Computed values

- In4C3 (R-3m): HSE06 hybrid DFT (remark: doubtful: it includes the strain energy of another functional's geometry) E<sub>form</sub> 1.0 eV per atom
- Zr<sub>5</sub>Ni<sub>2</sub>Pd (#115): GGA-PBEsol volume per atom 18 Å3/atom
- Mg<sub>2</sub>V<sub>2</sub>O<sub>7</sub> (#2), [010] axis strained uniaxially by +0.5%: HISS (remark: doubtful: the cell isn't fully relaxed) volume per atom 12 Å3/atom [experiment: unstrained Mg2V2O7 (P-1): volume 12.13 Å³/atom (diffraction)]
- VNiSi<sub>3</sub> (#65): PBEsol+SOC net magnetization 0.2 μB/atom
- CrTiNbN<sub>3</sub> (#107): GGA-PBEsol (remark: not the ground state) elastic stiffness constant C<sub>44</sub> 100.2 GPa, ν (Hill average) 0.282, longitudinal wave speed c<sub>L</sub> in a polycrystal 8.429 km s⁻¹, polycrystalline shear wave velocity 4.645 km s⁻¹, Θ<sub>D</sub> (elastic) 726.9 K
- Mn<sub>2</sub>Ir<sub>4</sub>GaAl (#123): r²SCAN+rVV10 frequency of the lowest Γ-point optical mode (negative values denote imaginary frequencies) 95.64 cm-1
- CdHg<sub>4</sub>SeTe<sub>4</sub> (#44), (001) biaxial strain, ε = -2%: Stillinger-Weber (force field) volume per atom 32 Å3/atom
- MgCo<sub>2</sub>AsP (#107): HSE06 hybrid DFT DOS within ~0.2 eV of E<sub>F</sub> 0.395 states/eV per atom
- La2YScO6 (P21/c), +1.6% biaxial strain in the (001) plane: HSE06+BSE refractive index at 589 nm including excitonic effects 2.119
- Cu3In4Sn (P4mm): rSCAN (remark: doubtful) DOS within ~0.2 eV of E<sub>F</sub> 0.328 states/eV per atom
- C₅H₅ClIAs (P2₁/m, #11): r2SCAN meta-GGA (remark: doubtful) directionally averaged hole effective mass (harmonic mean) 3.479 m_0
- BaScAuTe<sub>3</sub> (#63): HSE06 hybrid DFT computed minimum vertical band gap 1.143 eV
- WRuCo (P63/mmc): PET-OMat-S (machine-learned potential) volume per atom 13 Å3/atom
- SbSeBr (#156), P3m1 ordered phase, 25% dissimilar pairs: rev-vdW-DF2 computed E<sub>g</sub> 0.0 eV [experiment: SbSeBr (Pnma): band gap 1.92 eV (single crystal, photoconductivity spectrum)]
- Ga<sub>2</sub>TeSe (#187), P-6m2 ordered phase, 0% dissimilar pairs: HSE06+D3 crystallographic density D<sub>x</sub> 5.154 g/cc, average nearest-neighbor distance 2.506 Å, unit-cell parameter a 3.924 Å, cell parameter along the c axis 33.45 Å
- Rh2Ag3 (R-3m), at 4 GPa: r²SCAN+rVV10 DOS within ~0.2 eV of E<sub>F</sub> 0.870 states/eV per atom
- NbWMoSe<sub>6</sub> (#8), (010) biaxial strain, ε = -3%: mBEEF computed E<sub>g</sub> 0.0 eV
- Sc<sub>2</sub>NAs (#166): HSE06 hybrid DFT (remark: doubtful: it includes the strain energy of another functional's geometry) E<sub>form</sub> -1.6 eV per atom
- Mg<sub>3</sub>Ni<sub>2</sub>PdGa<sub>3</sub> (#174): vdW-DF DOS within ~0.2 eV of E<sub>F</sub> 0.432 states/eV per atom
- Zr<sub>2</sub>NbB<sub>6</sub> (#166), in the unit cell of NbW<sub>2</sub>B<sub>6</sub>: PBEsol+DMFT highest long-lived on-site d-electron moment in the paramagnetic (PM) phase 0.087 μ_B, largest instantaneous d-shell moment m<sub>inst</sub> 1.669 μ_B, quasiparticle mass enhancement 1/Z 1.021
- Zr<sub>5</sub>Co (#65): r2SCAN meta-GGA crystallographic density D<sub>x</sub> 6.840 g/cc, average nearest-neighbor distance 2.832 Å, unit-cell parameter a 5.004 Å, unit cell dimension b 15.12 Å, cell parameter along the c axis 3.306 Å, average distance from the Zr site to its 14 nearest neighbors 3.240 Å
- TaNb<sub>2</sub>MoC<sub>4</sub> (#2), ordered, space group C2/m: r2SCAN meta-GGA unit-cell parameter a 3.138 Å, unit cell dimension b 5.427 Å, cell parameter along the c axis 5.483 Å, crystallographic density D<sub>x</sub> 9.636 g/cc, average nearest-neighbor distance 2.199 Å
- P<sub>2</sub>OS<sub>2</sub> (#12): r²SCAN+D4 electron band mass 0.44 m_0
- MgCdSi2As4 (I-4): r2SCAN meta-GGA unit-cell parameter a 5.912 Å, cell parameter along the c axis 10.82 Å, crystallographic density D<sub>x</sub> 4.324 g/cc, average nearest-neighbor distance 2.430 Å
- BaMgAg2Ta2O8 (P-3): GGA-PBEsol elastic stiffness constant C<sub>33</sub> 131.8 GPa, elastic stiffness constant C<sub>44</sub> 28.58 GPa, ν (Hill average) 0.351, longitudinal wave speed c<sub>L</sub> in a polycrystal 4.283 km s⁻¹, polycrystalline shear wave velocity 2.051 km s⁻¹, Θ<sub>D</sub> (elastic) 282.5 K
- WPt<sub>2</sub>Ni<sub>2</sub> (#12): MACE-MPA-0 (machine-learned potential) volume per atom 14 Å3/atom
- TaWMo<sub>2</sub>C<sub>4</sub> (#156): MACE-MPA-0 (machine-learned potential) volume per atom 11 Å3/atom
- SrTiH<sub>4</sub> (#166): HISS computed E<sub>g</sub> 0.0 eV
- MgZr<sub>8</sub> (#191): MACE-MPA-0 (machine-learned potential) E<sub>form</sub> 0.0 eV per atom
- hexagonal ZrO, at 15 GPa: CHGNet 0.3.0 (machine-learned potential) volume per atom 12 Å3/atom [experiment: ZrO (Fm-3m) at ambient pressure: volume 12.33 Å³/atom (diffraction)]
- Ni3Fe2Co (Cm): RPA@PBEsol (remark: doubtful: it includes the strain energy of another functional's geometry) E<sub>form</sub> 0.0 eV per atom
- C<sub>20</sub>H<sub>28</sub>Br<sub>2</sub>O<sub>4</sub> (#14): HSE06+D3 unit-cell parameter a 7.065 Å, unit cell dimension b 14.04 Å, cell parameter along the c axis 11.13 Å, crystallographic density D<sub>x</sub> 1.579 g/cc, average nearest-neighbor distance 1.191 Å, conventional unit-cell parameter β 110.3 deg